DFT results

Experimentally, EuAgAs (P63/mmc) has a volume of 23.86 Å³/atom (diffraction). With r2SCAN meta-GGA, we obtain for EuAgAs in #194 an average volume per atom of 23.7 A^3/atom.

Calculations on Rb₂Ni₃S₄ in #69 with GGA-PBE yield a ρ of 3.75 g/cm^3, an energy relative to competing phases of -114 meV/atom and a cohesive energy of 3.86 eV per atom.

Calculations on K₄Sr₂SnAs₄ in #185 with HSE06 hybrid DFT yield a theoretical energy band gap of 1.18 eV.

Calculations on Zr₅Cr₂H₁₃ in #119 with r2SCAN meta-GGA yield a formation energy per atom of -0.46 eV per atom.

Calculations on Na4Sr2O(PO4)2 in I4/m with r2SCAN meta-GGA yield a formation energy per atom of -2.61 eV per atom.

With r2SCAN meta-GGA, we obtain for Li₅EuPbSn in #123 a formation energy per atom of -0.47 eV per atom.

With r2SCAN meta-GGA, we obtain for La₃Sn₅ in #63 a formation energy per atom of -0.79 eV per atom.

With r2SCAN meta-GGA, we obtain for K₂HfZr₃O₉ in #160 an average volume per atom of 15.2 A^3/atom.

With r2SCAN meta-GGA, we obtain for K₃Ti₄F₁₈ in #146 a ρ of 2.90 g/cm^3, an energy relative to competing phases of 24 meV/atom, a cohesive energy of 5.06 eV per atom and a DOS at EF of 0.36 per eV per atom.

Calculations on LiAgB₂S₅ in #20 with TASK yield a theoretical energy band gap of 2.74 eV.

Calculations on Mn(OH)₃ in #9 with r2SCAN+rVV10 yield a largest local moment of 3.37 Bohr magnetons, a saturation magnetization of 0.87 T and a spin polarization ratio at the Fermi energy (absolute value) of 100 %.

Experimentally, Li2SrGeS4 (I-42m) has a volume of 20.73 Å³/atom (293 K, diffraction). With r2SCAN meta-GGA, we obtain for Li₂SrGeS₄ in #121 an average volume per atom of 21.1 A^3/atom.

Calculations on AgAlSiTe₄ in #82 with HSE06 hybrid DFT yield a theoretical direct band gap of 2.45 eV, a ρ of 5.13 g/cm^3 and an energy relative to competing phases of 5 meV/atom.

Measurements on Rh2P (Fm-3m) find a density of 9.367 g/cm³ (x-ray). With r2SCAN meta-GGA, we obtain for Rh₂P in #225 a ρ of 9.42 g/cm^3, an energy relative to competing phases of -214 meV/atom, a cohesive energy of 5.60 eV per atom and a DOS at EF of 0.30 per eV per atom.

With GGA-PBE, we obtain for NbRhSb in #216 a ρ of 8.77 g/cm^3, an energy relative to competing phases of 80 meV/atom, a cohesive energy of 5.47 eV per atom and a DOS at EF of 0.94 per eV per atom.

Calculations on EuNiGaAl₃ in #63 with r2SCAN meta-GGA yield a largest local moment of 6.70 Bohr magnetons, a saturation magnetization of 0.00 T, a spin polarization ratio at the Fermi energy (absolute value) of 0.0 % and an energy gain of the FM state over the most stable alternative spin configuration of -21 meV per magnetic atom.

With r2SCAN meta-GGA, we obtain for Th3IrAs2 in P4/nmm a formation energy per atom of -1.39 eV per atom.

Calculations on Cs₂AgCrS₄ in #82 with GGA-PBE yield a formation energy per atom of -0.76 eV per atom.

With r2SCAN+rVV10, we obtain for Tl₃LuV₂O₈ in #164 a bulk modulus B0 of 60 GPa.

Calculations on CaNbF₇ in #59 with HSE06 hybrid DFT yield an average volume per atom of 15.4 A^3/atom.

With r2SCAN+rVV10, we obtain for Ba3Tb8C4Cl14 in P-3 a ρ of 5.02 g/cm^3.

Calculations on Hf₂Ta₃C₅ in #139 with r2SCAN meta-GGA yield a shear modulus G of 222 GPa and a modulus of elasticity in tension of 534 GPa.

With r2SCAN meta-GGA, we obtain for Na₃TaO₄ in #13 a ρ of 5.42 g/cm^3, an energy relative to competing phases of 5 meV/atom and a cohesive energy of 5.33 eV per atom.

Calculations on AlOCl in #59 with r2SCAN meta-GGA yield an energy of exfoliation of 3.1 meV Å⁻².